Computed values

| compound | symmetry | expt. | method | mean atomic volume [Å3/atom] |
|---|---|---|---|---|
| AsS | Fm-3m | AsS (P21/c): volume = 25.03 Å³/atom (293 K, diffraction) | PBE | 19.3 |